{"compound": "ZrSSe", "system": "ultrathin sheet", "method": "PET-OMat-S (machine-learned potential)", "in-plane ⟨Y_2D⟩ [N/m]": 64.28}
{"compound": "TiCuAl", "space_group": "I4mm", "system": "on the lattice of NiCuAl", "method": "RPBE", "N(E) within ~0.2 eV of E_F [states/eV per atom]": 0.697, "average Fermi velocity [10⁵ m/s]": 2.858}
{"compound": "NiAg", "space_group": "P4/mmm", "system": "on the lattice of NiCu", "method": "RPBE", "computed energy band gap [eV]": 0.0}
{"compound": "TiMo2S6", "system": "ultrathin sheet", "method": "r2SCAN", "computed energy band gap [eV]": 0.0}
{"compound": "Zr5TaC4", "space_group": "P3m1", "system": "at a pressure of 4.5 GPa", "method": "r2SCAN", "change in cell volume [%]": -2.937}
{"compound": "MnFeNi6", "space_group": "P4/mmm", "system": "-1.2% biaxial strain in the (001) plane", "method": "PBEsol", "lattice constant a [angstrom]": 3.457, "cell length c [angstrom]": 7.097, "mass density [g/cc]": 9.065, "mean distance to the closest neighbouring atom [angstrom]": 2.444, "shortest Mn nearest-neighbour distance [angstrom]": 2.444, "longest Mn bond length in the first coordination shell [angstrom]": 2.496}
{"compound": "wurtzite indium(III) phosphide", "system": "at a pressure of 1 GPa", "method": "PBEsol", "computed energy band gap [eV]": 0.7, "lab value": "InP (P63mc): band gap 1.42 eV (nanostructure, 300 K, photoluminescence)"}
{"compound": "KPb2PCl2", "space_group": "P-6m2", "method": "PW91", "electron effective mass m* [mₑ]": 0.57}